Formation energy: calculated and measured

K2S2O8 (P-1): calculated: BEEF-vdW -1.529 eV/atom; r²SCAN+rVV10 -1.629 eV/atom; PBEsol -1.587 eV/atom; HSE06 -1.504 eV/atom; vdW-DF-cx -1.677 eV/atom; r2SCAN -1.589 eV/atom | experiment: -1918 kJ/mol, or -1.657 eV/atom (formation enthalpy, triclinic, 298 K); -1916.1 kJ/mol, or -1.6549 eV/atom (formation enthalpy, 298 K); -1903 kJ/mol, or -1.644 eV/atom (formation enthalpy, 298 K, solution calorimetry)
Ag2SeO3 (P21/c): calculated: HSE06 -0.488 eV/atom; the learned potential PET-MAD, at its own relaxed structure and not DFT's -0.55 eV/atom; r²SCAN+rVV10 -0.593 eV/atom; r2SCAN -0.561 eV/atom | experiment: -365.44 kJ/mol, or -0.63126 eV/atom (formation enthalpy); -365.26 kJ/mol, or -0.63094 eV/atom (formation enthalpy)
Mn2B (I4/mcm): calculated: r²SCAN+rVV10 -0.208 eV/atom; BLYP -0.309 eV/atom; r2SCAN -0.146 eV/atom; PBEsol -0.495 eV/atom; PBE -0.389 eV/atom; LDA -0.499 eV/atom; SevenNet-0 (machine-learned potential) -0.439 eV/atom; PET-OMat-S (machine-learned potential) -0.429 eV/atom | experiment: -91.6 kJ/mol, or -0.316 eV/atom (formation enthalpy, tetragonal, 298 K)
Mg3Sb2 (P-3m1): calculated: LDA -0.406 eV/atom; r²SCAN+rVV10 -0.486 eV/atom; HSE06 -0.482 eV/atom; r²SCANh -0.528 eV/atom; r2SCAN -0.496 eV/atom; PBE -0.373 eV/atom; PBEsol -0.378 eV/atom; revPBE -0.377 eV/atom | experiment: -68.1 kcal/mol, or -0.591 eV/atom (formation enthalpy); -68 kcal/mol, or -0.59 eV/atom (formation enthalpy); -313 kJ/mol, or -0.649 eV/atom (formation enthalpy, trigonal, 298 K); -300.1 kJ/mol, or -0.6221 eV/atom (formation enthalpy)